Computed values

CdMg5S5Se in No. 156; r2SCAN meta-GGA; average volume per atom 23.7 Å³ per atom
Cs2KRbAu4Se4 in Imm2; optB88-vdW; calculated electronic band gap 1.68 eV
BaCu2InS4 in No. 23; HISS; calculated electronic band gap 0.00 eV
Nb4B2SnP in P-6m2; HISS; calculated electronic band gap 0.00 eV
Na2MnSnI6 in No. 146; DFT-LDA (remark: doubtful: it includes the strain energy of another functional's geometry); formation energy from the elements -0.96 eV atom⁻¹
Ru3Rh2Pt in P3m1; vdW-DF-C09 (remark: doubtful: it includes the strain energy of another functional's geometry); formation energy from the elements 0.04 eV atom⁻¹
ordered Sn0.5Si0.5O2 in No. 65; PBEsol on HSE06 bands + spin-orbit coupling; direction-averaged μ_e at 300 K 321.1 cm²/(V s); mean mobility of electrons parallel to the strained plane at T = 300 K 347.5 cm²/(V s); out-of-plane electron mobility at 300 K under in-plane strain 268.5 cm²/(V s)
potassium selenide in No. 43; GGA-PBEsol (remark: without LO-TO splitting); top zone-centre optical mode 155 1/cm
rhombohedral aluminum carbide in No. 166, -0.5% uniaxial strain along [1-100]; DFT-LDA; average volume per atom 11.2 Å³ per atom [lab value: unstrained Al4C3 (R-3m): volume 11.42 Å³/atom (diffraction)]
SnTiO3 in No. 11, +2.4% biaxial strain in the (010) plane, other dimensions held; r2SCAN+rVV10; lowest q = 0 optical phonon frequency ν_opt (minus sign if imaginary) 57.81 1/cm
MgHfIrIn in No. 216; DFT-LDA; bulk modulus 159 GPa
Na2BaS2 in I4/mmm; WC; average volume per atom 24.2 Å³ per atom